Computed values

Compound, Symmetry, Case, experiment, Theory, Remark, Result
In1 Nb1 O2 Te2, "P21, No. 4", -2% uniaxial deformation along [001], -, HSE06@PBE, -, calculated bandgap 1.04 eV
Co1 Fe2 Ni1, "Cmmm, No. 65", -, -, PET-OMat-S (machine-learned potential), -, G_VRH 54.29 GPa; Hill Young's modulus E_H 145.7 GPa; Voigt-Reuss-Hill Poisson ratio ν_VRH 0.342; aggregate compressional wave velocity V_P 5.165 km/s; polycrystalline shear wave velocity 2.531 km/s; Debye temperature from elastic constants 377.9 K
Ge1 Nb1 Si1 V1, "Pmmm, No. 47", -, -, DFT (PBE), -, density of states within about 0.2 eV of the Fermi energy 0.654 states/eV per atom; average band velocity magnitude at E_F 4.863 10⁵ m/s
C2 Nb1 Ta1, "P4/mmm, No. 123", "(110) biaxial strain, ε = +1.5%", -, DFT (PBEsol), -, unit cell dimension a 3.158 angstrom; unit-cell edge length c 4.509 angstrom; ρ 11.00 g/cm3; nearest-neighbor distance averaged over all atoms 2.211 angstrom; shortest center-to-vertex distance in the C coordination polyhedron 2.211 angstrom; longest C bond length in the first coordination shell 2.255 angstrom
Ba2 O6 Sn1 Ta1, "P4/mmm, No. 123", "(001) biaxial strain, ε = +4.5%", -, SevenNet-0 (machine-learned potential), -, V/N 15.7 Å³ per atom
Ge2 Hf1 O8 Sn1, "P2/m, No. 10", -, -, DFT (PBEsol), -, enthalpy of formation -2.19 eV/atom
Cr1 La1 O6 Te1, "P-31c, No. 163", +2.25% uniaxial deformation along [11-20], -, MACE-MPA-0 (machine-learned potential), -, "energy relative to the unstrained structure 3.504 meV/atom; σ (uniaxial, tension positive) 3.717 GPa"
Nd2Co12As3P4, P-6, -, -, DFT (PBE), -, enthalpy of formation -0.61 eV/atom
Bi1 Cl4 Tl1, "Cmmm, No. 65", -, -, GLLB-SC, -, electron effective mass m* 0.62 m0
TiS2, P-3m1, +0.5% biaxial strain in the (0001) plane, unstrained TiS2 (P-3m1): volume = 19.14 Å³/atom (diffraction), DFT-LDA, -, V/N 17.5 Å³ per atom
Mo1 N2 W1, "Imm2, No. 44", -, -, PET-OMAD-S (machine-learned potential), -, configurational energy relative to the ordered P-6m2 structure containing 25% unlike pairs 5.359 meV/atom
B1 In1 N1 P1, "Cm, No. 8", -, -, PBE+D3(BJ), -, density of states within about 0.2 eV of the Fermi energy 0.332 states/eV per atom; average band velocity magnitude at E_F 4.821 10⁵ m/s
N5 Ti2 V2 Zr1, "Cm, No. 8", -, -, DFT (PBE), -, ρ 6.043 g/cm3; nearest-neighbor distance averaged over all atoms 2.052 angstrom; unit cell dimension a 9.591 angstrom; lattice parameter b 4.287 angstrom; unit-cell edge length c 6.776 angstrom; conventional unit-cell parameter β 134.9 degrees
Ag1 As1 Ca1, "P63/mmc, No. 194", same cell size and shape as SrAgAs, -, DFT-LDA, -, nearest-neighbor distance averaged over all atoms 2.804 angstrom; mean distance d_avg of the 12 nearest atoms from the Ca site 3.279 angstrom
Sr2Ga3Al5, P2, at 4 GPa, -, PBE+D3(BJ), -, V/N 19.9 Å³ per atom
Au2SnS3, Cc, -, -, DFT (PBE), -, V/N 33.0 Å³ per atom
Ga8Se7S, P3m1, -, -, SevenNet-0+D3(BJ) (machine-learned potential), -, minimum optical phonon frequency ω_min at the Γ point (imaginary modes negative) 11.47 cm-1
As1 In3 P2, "I-4m2, No. 119", -, -, MACE-MPA-0 (machine-learned potential), -, minimum optical phonon frequency ω_min at the Γ point (imaginary modes negative) 60.80 cm-1
Ba2 Hf1 O4, "I4/mmm, No. 139", at 4 gigapascals, -, DFT (PBE), -, G_VRH 63.61 GPa; Hill Young's modulus E_H 164.0 GPa; C11 254.9 GPa; C12 66.61 GPa; C13 75.95 GPa
S3 Se1 W2, "Pm, No. 6", -, -, PET-MAD-S 1.6 (machine-learned potential), doubtful: it includes the strain energy of another functional's geometry, enthalpy of formation -0.85 eV/atom
La2 Mo1 N4 V1, "P-6m2, No. 187", "(0001) biaxial strain, ε = +2%", -, DFT (PBE), -, V/N 12.8 Å³ per atom
cubic perovskite RbZnF3, Pm-3m, -, -, DFT (PBE), -, electron effective mass m* 0.42 m0
Ba1 O7 Sn2 Zr1, "Imma, No. 74", -, -, DFT (PBE), -, electron effective mass m* 0.30 m0
TiO2-II, "Pbcn, No. 60", "(100) biaxial strain, ε = -0.75%", "unstrained TiO2 (anatase, I41/amd): smallest direct gap = 3.5 eV", GFN1-xTB (tight binding), -, calculated smallest valence-to-conduction band gap at the same k-point 2.024 eV
HfZr2N3, P21/m, "+1.5% uniaxial strain along [100], other dimensions held", -, PET-OMat-S (machine-learned potential), -, "energy relative to the unstrained structure 3.161 meV/atom; σ (uniaxial, tension positive) 5.564 GPa"
Ba2 O6 Sn1 Ti1, "P4/mmm, No. 123", -1.2% uniaxial deformation along [001], -, LDA+U, -, calculated smallest valence-to-conduction band gap at the same k-point 2.608 eV
Na1 S2 Y1, "R-3m, No. 166", -, -, DFT (PBEsol), -, "minimum optical phonon frequency ω_min at the Γ point (imaginary modes negative) 127.7 cm-1; relative permittivity ε_r (electronic contribution, averaged over directions) 5.387; zero-frequency electronic refractive index (directional average) 2.321; birefringence n_∥ − n_⊥ relative to the optic axis -0.312"
Hf5ZrN6, P-6m2, -1.2% biaxial strain in the (11-20) plane, -, DFT (PBE), -, density of states within about 0.4 eV of the Fermi energy 0.234 states/eV per atom; energy relative to the unstrained structure 6.551 meV/atom; mean in-plane stress σ_∥ (positive = tensile) -7.360 GPa
zinc-blende InP, "F-43m, No. 216", "(001) biaxial strain, ε = +1%", unstrained InP (F-43m): volume = 25.41 Å³/atom (diffraction), PET-OMat-S+D3(BJ) (machine-learned potential), -, V/N 25.8 Å³ per atom
Mo4SSe7, P3m1, -, -, HSE06@PBE, -, calculated smallest valence-to-conduction band gap at the same k-point 1.589 eV
Cr1 Ge1 O3, "R-3, No. 148", -, -, DFT (PBEsol), doubtful: it relaxed to a cell whose proportions differ from the given one's by over 8%, enthalpy of formation -1.65 eV/atom
B2 Ga2 W1, "Imm2, No. 44", -, -, PET-OMat-S (machine-learned potential), without LO-TO splitting, highest phonon wavenumber at q = 0 (without LO–TO splitting) 788 cm-1